Simulation summary

With LAK, we obtain for layered Cs₃I₉Sb₂ (on the r2SCAN+rVV10 structure) a calculated band-gap energy of 1.52 eV. In experiments on it, the band gap is 2.05 eV (layered perovskite).
Calculations on rutile SnO2 (P42/mnm) with r²SCAN+rVV10 yield a calculated band-gap energy of 1.81 eV. When it is measured, the band gap is 3.5 eV (n-type electrode).
With G0W0 from HSE06, we obtain for Mn3O4 (I41/amd) (on the r2SCAN+U structure) a calculated band-gap energy of 3.36 eV.
With DFT (PBE), we obtain for monoclinic As₂Zn (P2₁/c) a calculated band-gap energy of 0.23 eV. When it is measured, the band gap is 1.05 eV (a direct gap, at an unstated temperature, from exciton absorption spectra).